Computed values

| compound | space group | system | functional | result | experiment |
|---|---|---|---|---|---|
| Ni$_{2}$MnGa | No. 139 | - | PBEsol+SOC | largest local spin magnetic moment μ$_{spin}$ 3.201 μ_B; magnitude of the largest atomic orbital magnetic moment 0.030 μ_B | Ni2MnGa (L2_1, Fm-3m): ordered moment = 2.74 μB (for Mn, extrapolated to 0 K, polarised neutron scattering) |
| TiVPtS$_{6}$ | No. 8 | -3% biaxial (010) strain at constant perpendicular cell length | r²SCAN+rVV10 | largest local spin magnetic moment μ$_{spin}$ 1.165 μ_B | - |
| Li$_{2}$InNiF$_{8}$ | No. 65 | at 3 GPa | DFT (PBEsol) | largest local spin magnetic moment μ$_{spin}$ 0.790 μ_B | - |
| Pu2O3 | P-3m1 | +3.6% uniaxial strain along [11-20] | hybrid DFT (HSE06) | largest local spin magnetic moment μ$_{spin}$ 4.281 μ_B | unstrained Pu2O3 (P-3m1): ordered moment = 0.6 μB (powder, for Pu, neutron diffraction below the Neel temperature of 19 K) |
| Rb$_{2}$NiF$_{5}$ | No. 123 | ↑↓↑↓ spin stacking of (100) planes | DFT (r2SCAN) | largest local spin magnetic moment μ$_{spin}$ 0.933 μ_B; E − E(FM start) -0.12 meV per Ni atom | - |
| In2PbFeCl6 | R-3 | -0.8% uniaxial strain along [11-20] | hybrid DFT (HSE06) | largest local spin magnetic moment μ$_{spin}$ 3.621 μ_B | - |
| Sr3Cu2Fe2O5Se2 | I4/mmm | - | hybrid DFT (HSE06) | largest local spin magnetic moment μ$_{spin}$ 4.201 μ_B | ordered moment = 3.6 μB (for Fe, 2 K, neutron powder diffraction) |
| CsMnBr$_{3}$ | No. 221 | - | GAM | largest local spin magnetic moment μ$_{spin}$ 4.489 μ_B | CsMnBr3 (P63/mmc): ordered moment = 3.3 μB (for Mn, extrapolated to 0 K, by neutron scattering) |